Calculated properties

| compound | space group | case | functional | result | experiment |
|---|---|---|---|---|---|
| tetragonal AgFeS2 | I-4, #82 | - | DFT-PBEsol | V/N 19.3 Å^3/atom | AgFeS2 (I-42d): volume = 20.04 Å³/atom (diffraction) |
| Zr2AgGa | Fm-3m | - | r2SCAN+rVV10 | V/N 19.3 Å^3/atom | - |
| orthorhombic Ti3InC | Cmmm, #65 | - | MACE-MPA-0 (machine-learned potential) | V/N 15.9 Å^3/atom | - |
| Lu3ScS8 | P1 | on the lattice of YLu3S8 | hybrid DFT (HSE06) | computed lowest direct bandgap 3.001 eV | - |
| 3R-YCuO2 | - | - | DSH | computed lowest direct bandgap 5.019 eV | - |
| trigonal NaSnAs | P3m1, #156 | - | hybrid DFT (HSE06) | computed lowest direct bandgap 1.146 eV | NaSnAs (P63mc): smallest direct gap = 0.76 eV (powder, diffuse reflectance) |
| orthorhombic InGa3As2P2 | Amm2, #38 | - | DFT (r2SCAN) | theoretical density 4.871 g/cm3; nearest-neighbor distance averaged over all atoms 2.426 Å; lattice parameter a 3.998 Å; lattice parameter b 8.036 Å; lattice constant c 11.37 Å; average P-site bond length (4 nearest neighbors) 2.429 Å | - |
| monoclinic RbSiH2 | C2, #5 | biaxially strained by -1% in the (100) plane | MS0 | energy relative to the unstrained structure 0.368 meV/atom; avg. in-plane stress (+ = tension) -0.195 GPa | - |